| crystal | space group | system | functional | remark | result | measured |
|---|---|---|---|---|---|---|
| tetragonal As1 Lu1 Sb1 | P4/nmm, No. 129 | - | HSE06 | without LO-TO splitting | ω_max(Γ) 153 cm-1 | - |
| tetragonal Ru4AuGa5 intermetallic | P4/mmm, No. 123 | - | PBEsol | - | single-crystal elastic constant C33 291.0 GPa; single-crystal elastic constant C44 54.65 GPa; ν (Hill average) 0.349; longitudinal wave speed cL in a polycrystal 5.048 km s⁻¹; transverse sound velocity vt of the polycrystalline aggregate 2.433 km s⁻¹; Debye characteristic temperature from elastic data 338.6 K | - |
| triclinic S1 Se2 Te2 Zn5 | P1, No. 1 | P1 atomic arrangement with 50% mixed pairs | PBEsol | - | heat of formation -0.6 eV per atom | - |
| cubic lithium scandium nickel silicide (LiScNiSi) | F-43m, No. 216 | - | HSE06 | - | calculated E_gap 0.9 eV | - |
| tetragonal cerium nickel silicide (CeNiSi) | I4_1md, No. 109 | - | r2SCAN | - | heat of formation -0.7 eV per atom | - |
| NiSi | Pmmn | - | LAK | - | electronic density of states near the Fermi level (within about 0.2 eV) 0.253 states/eV per atom; average Fermi velocity 6.130 10⁵ m/s | - |
| trigonal PtCo4Ni3 intermetallic | P3m1, No. 156 | - | PBEsol | - | transverse sound velocity vt of the polycrystalline aggregate 3.088 km s⁻¹; Debye characteristic temperature from elastic data 459.1 K | - |
| orthorhombic Cd1 Hg4 S3 Te2 | Imm2, No. 44 | - | r2SCAN | without LO-TO splitting | ω_max(Γ) 243 cm-1 | - |
| orthorhombic BaCd2Pd intermetallic | Cmcm, No. 63 | - | PBEsol | - | heat of formation -0.5 eV per atom | - |
| Ga5Al3NSb7 | Pmm2 | - | LDA | - | volume 26 Å³ per atom | - |
| stannite Cu2CdGeTe4 | - | ε_[001] = +1%, uniaxial | r2SCAN | - | volume 29 Å³ per atom | - |
| Ti2RuNiBi2 | I-42d | - | LC-ωPBE | - | volume 18 Å³ per atom | - |
| trigonal Al1 Ga3 S1 Se3 | P3m1, No. 156 | - | rMGGAC | - | optical absorption threshold at 10 per micron 3.582 eV; R(589 nm) 19.95 %; refractive index at a wavelength of 589 nm 2.615; extinction coefficient κ (λ = 589 nm) 0.000; refractive index at a wavelength of 193 nm 2.477; extinction coefficient κ (λ = 193 nm) 2.332 | - |
| NbMo | C2/m | - | PET-OMAD-S (machine-learned potential) | - | volume 16 Å³ per atom | - |
| monoclinic molybdenum hafnium tantalum carbide (Mo3Hf2Ta3C8) | P2/m, No. 10 | - | MACE-MPA-0 (machine-learned potential) | - | Voigt–Reuss–Hill shear modulus 194.8 GPa; Young's modulus (Voigt–Reuss–Hill average) 491.2 GPa; ν (Hill average) 0.261; longitudinal wave speed cL in a polycrystal 7.103 km s⁻¹; transverse sound velocity vt of the polycrystalline aggregate 4.041 km s⁻¹; Debye characteristic temperature from elastic data 598.3 K | - |
| tetragonal titanium platinum phosphide (TiPt5P) | P4/mmm, No. 123 | +1% biaxial strain parallel to (001) | MS2 | - | calculated E_gap 0.0 eV | - |
| monoclinic S3 Se2 Te1 Zr3 | Cm, No. 8 | - | rev-vdW-DF2 | - | electronic density of states near the Fermi level (within about 0.2 eV) 0.158 states/eV per atom | - |
| YMoN3 | Ama2 | - | rSCAN | - | hole conductivity effective mass (directional harmonic mean) 0.821 m₀ | - |
| monoclinic Cl4 Cs2 O2 U1 | C2/m, No. 12 | biaxially strained by +2.25% in the (001) plane, cell otherwise fixed | LDA+U | - | calculated minimum direct energy gap 3.120 eV | - |
| trigonal silver scandium sulfide (AgScS2) | P3m1, No. 156 | - | PBEsol | - | single-crystal elastic constant C13 64.84 GPa; single-crystal elastic constant C33 126.0 GPa; single-crystal elastic constant C44 13.86 GPa; ν (Hill average) 0.376; longitudinal wave speed cL in a polycrystal 4.924 km s⁻¹; transverse sound velocity vt of the polycrystalline aggregate 2.196 km s⁻¹ | - |
| orthorhombic strontium tin oxide (Sr2SnO4) | Fddd, No. 70 | - | r2SCAN | - | optical absorption threshold at 10 per micron 4.092 eV; R(589 nm) 9.634 %; refractive index at a wavelength of 589 nm 1.900; extinction coefficient κ (λ = 589 nm) 0.000; refractive index at a wavelength of 193 nm 2.148; extinction coefficient κ (λ = 193 nm) 0.451 | - |
| tetragonal Fe5CoRh2 intermetallic | P4/mmm, No. 123 | - | HSE06 | doubtful: it includes the strain energy of another functional's geometry | energy per atom referenced to the I4/mmm atomic arrangement -0.828 meV/atom | - |
| tetragonal strontium zinc fluoride (SrZnF4) | I4_1/a, No. 88 | +0.5% biaxial strain parallel to (100) | r2SCAN | - | median ħω of optical transitions 14.29 eV; strain energy -0.015 meV/atom; ⟨σ∥⟩ (tension positive) 0.318 GPa | - |
| cubic potassium tantalum oxide (KTaO3) | Pm-3m, No. 221 | - | HSE06 | - | effective mass of electrons 0.41 m₀ | electron mass 0.8 m_e (perovskite, density-of-states, Seebeck coefficient) |
| trigonal cadmium mercury sulfide (Cd2HgS3) | P3m1, No. 156 | - | PBEsol | - | single-crystal elastic constant C33 94.69 GPa; single-crystal elastic constant C44 14.70 GPa; ν (Hill average) 0.373; longitudinal wave speed cL in a polycrystal 3.820 km s⁻¹; transverse sound velocity vt of the polycrystalline aggregate 1.719 km s⁻¹; Debye characteristic temperature from elastic data 197.3 K | - |
| tetragonal palladium bismuth telluride (Pd6BiTe2) | I4mm, No. 107 | - | r2SCAN | - | electronic density of states near the Fermi level (within about 0.2 eV) 0.517 states/eV per atom | - |
| FeCoPd6 | P4/mmm | - | EAM (force field) | - | lowest q = 0 optical phonon frequency ν_opt (minus sign if imaginary) 100.2 cm-1 | - |
| Rb2SeBr6 | Fm-3m | on the lattice of Rb2SeCl6 | r2SCAN | doubtful | hole conductivity effective mass (directional harmonic mean) 0.858 m₀ | - |
| tetragonal B5 N2 P1 Sb2 | I-4m2, No. 119 | - | r2SCAN | - | volume 11 Å³ per atom | - |
| rhombohedral barium tungsten oxide (Ba3W2O9) | R-3m, No. 166 | - | HSE06 | - | unit cell dimension a 5.733 Å; unit cell dimension c 20.95 Å; crystallographic density Dx 7.719 g/cm^3; average distance from each atom to its closest neighbor 2.090 Å; min. Ba–1NN distance 2.783 Å; largest Ba–ligand distance in the first coordination shell 3.034 Å | - |
| monoclinic C1 Hg1 N2 | P2_1/c, No. 14 | -1.5% biaxial strain parallel to (001) | r2SCAN+rVV10 | - | unit cell dimension a 5.391 Å; cell parameter along the b axis 6.927 Å; unit cell dimension c 6.738 Å; crystallographic density Dx 6.697 g/cm^3; average distance from each atom to its closest neighbor 1.443 Å; min. Hg–1NN distance 2.109 Å | C1 Hg1 N2 (P21/c): a = 5.552 Å (diffraction by Liu et al., on the paper's own axes) |
| orthorhombic Br3 F1 | Cmc2_1, No. 36 | P = 2 GPa | LDA | - | hole conductivity effective mass (directional harmonic mean) 1.836 m₀ | - |